{"compound": "NbVLi2O6", "space_group": "No. 38", "method": "GGA-PBE", "remark": "doubtful", "hole mass (harmonic mean over directions) [m_e]": 3.147}
{"compound": "Sn3MoS8", "space_group": "No. 166", "method": "PET-MAD-S 1.6 (machine-learned potential)", "shear modulus (Hill average) [GPa]": 25.25, "Young's modulus (Hill average) [GPa]": 62.84, "elastic constant C11 [GPa]": 68.94, "elastic constant C12 [GPa]": 22.36, "elastic constant C13 [GPa]": 21.94, "elastic constant C33 [GPa]": 103.8}
{"compound": "VOF", "space_group": "No. 14", "system": "-0.5% uniaxial strain along [001]", "method": "CHGNet 0.3.0 (machine-learned potential)", "volume [Å³/atom]": 10.8}
{"compound": "Co3La2", "space_group": "No. 64", "system": "+2.4% uniaxial strain along [001]", "method": "GGA-PBEsol", "density of states within about 0.2 eV of the Fermi level [states/eV per atom]": 0.907, "spin polarisation near the Fermi level [%]": -29.13, "largest spin moment on one atom [μB]": 0.827, "energy relative to the unstrained cell [meV/atom]": 0.720, "uniaxial stress, positive in tension [GPa]": 0.570, "measured": "unstrained Co3La2 (Cmce): ordered moment = 0.35 μB (powder, for Co, neutron diffraction)"}
{"compound": "Bi2Se3", "system": "sheet", "method": "GGA-PBEsol", "calculated band gap [eV]": 0.81}
{"compound": "NiPd2Si6", "space_group": "No. 139", "system": "on the lattice of Co2NiSi6", "method": "r²SCAN", "density of states within about 0.2 eV of the Fermi level [states/eV per atom]": 0.230}
{"compound": "NbHfO4", "space_group": "No. 166", "method": "GGA-PBE", "energy of formation [eV/atom]": -2.88}
{"compound": "CdZnO2", "space_group": "P3m1", "method": "GGA-PBEsol", "lowest optical phonon at the zone centre (negative if imaginary) [cm⁻¹]": 63.32}
{"compound": "NbMo2Ge6", "space_group": "No. 21", "method": "PET-OMat-S (machine-learned potential)", "energy of formation [eV/atom]": -0.17}
{"compound": "Pt2Mn5Re", "space_group": "No. 123", "system": "+3% biaxial strain in the (001) plane", "method": "GGA-PBE", "strain normal to the (001) plane [%]": -1.476}
{"compound": "Ni9PtFeMn", "space_group": "No. 38", "method": "SevenNet-0 (machine-learned potential)", "remark": "without LO-TO splitting", "top optical phonon [cm-1]": 270}
{"compound": "RuCuAl2", "space_group": "P4/mmm", "method": "GGA-PBEsol", "remark": "without LO-TO splitting", "top optical phonon [cm-1]": 420}
{"compound": "Co5Fe3", "space_group": "No. 25", "system": "+1.6% biaxial strain in the (010) plane", "method": "GGA-PBEsol", "remark": "doubtful", "net moment [μB/atom]": 0.99}
{"compound": "In4Se3S", "space_group": "P3m1", "system": "-1% biaxial strain in the (0001) plane", "method": "PBE0@PBE", "calculated band gap [eV]": 1.94}
{"compound": "AlScO3", "space_group": "No. 161", "method": "PET-MAD-S 1.6 (machine-learned potential)", "volume [Å³/atom]": 9.8, "measured": "AlScO3 (Pnma): volume = 9.30 Å³/atom (diffraction)"}
{"compound": "VCrMo2N4", "space_group": "P-3m1", "system": "-1.2% biaxial strain in the (0001) plane", "method": "SevenNet-0 (machine-learned potential)", "energy relative to the unstrained cell [meV/atom]": 6.492, "mean in-plane stress, positive in tension [GPa]": -9.571}
{"compound": "Mn2FeNi9", "space_group": "P4/mmm", "method": "MEAM (force field)", "remark": "without LO-TO splitting", "top optical phonon [cm-1]": 314}
{"compound": "ordered Ga0.5Al0.5N", "space_group": "No. 8", "method": "MACE-MPA-0 (machine-learned potential)", "energy of formation [eV/atom]": -1.00}
{"compound": "PCl3", "space_group": "No. 173", "method": "r2SCAN+D3(BJ)", "calculated band gap [eV]": 4.38}
{"compound": "ZnCuO2", "space_group": "No. 8", "system": "at 12 GPa", "method": "r2SCAN+rVV10", "density of states within about 0.2 eV of the Fermi level [states/eV per atom]": 0.672}
{"compound": "Zr2MgPbO6", "space_group": "No. 123", "method": "MACE-MPA-0 (machine-learned potential)", "volume [Å³/atom]": 14.5}
{"compound": "SnHfS2Se2", "system": "two-dimensional structure, +3% uniaxial strain in its plane, at right angles to a shortest lattice vector", "method": "r²SCAN", "remark": "doubtful", "work function [eV]": 6.11}
{"compound": "MoCaSr2O6", "space_group": "No. 225", "method": "GGA-PBEsol", "calculated smallest direct gap [eV]": 2.147, "measured": "MoCaSr2O6 (P21/c): band gap = 2.7 eV (powder, diffuse reflectance)"}
{"compound": "NbWSe4", "system": "sheet", "method": "r²SCAN", "calculated band gap [eV]": 0.00}
{"compound": "InTe", "system": "sheet", "method": "PBE+SOC", "ionization energy [eV]": 5.27}
{"compound": "Ge3TiO8", "space_group": "No. 65", "method": "GGA-PBE", "density [g/cm³]": 5.235, "mean distance to the nearest neighbour [Å]": 1.898, "lattice constant c [Å]": 2.883}
{"compound": "GaIn2ScO6", "space_group": "No. 146", "method": "MACE-MPA-0 (machine-learned potential)", "bulk modulus [GPa]": 161}
{"compound": "CuZr", "space_group": "Pm-3m", "method": "LDA", "volume [Å³/atom]": 16.1}
{"compound": "NiHfGe2Si2", "space_group": "No. 5", "method": "GGA-PBEsol", "density [g/cm³]": 7.981, "mean distance to the nearest neighbour [Å]": 2.580, "lattice constant a [Å]": 5.029, "lattice constant b [Å]": 8.150, "lattice constant c [Å]": 5.073, "β of the conventional cell [°]": 118.6}
{"compound": "ordered CdSe0.75Te0.25", "space_group": "No. 8", "system": "+3.38% shear strain between [010] and [100]", "method": "GGA-PBEsol", "calculated smallest direct gap [eV]": 0.246}
{"compound": "NaSn5", "space_group": "P-421m", "method": "PET-OMat-S (machine-learned potential)", "volume [Å³/atom]": 30.9}
{"compound": "TaPb2FeO6", "space_group": "No. 225", "method": "GGA-PBEsol", "net moment [μB/atom]": 0.50}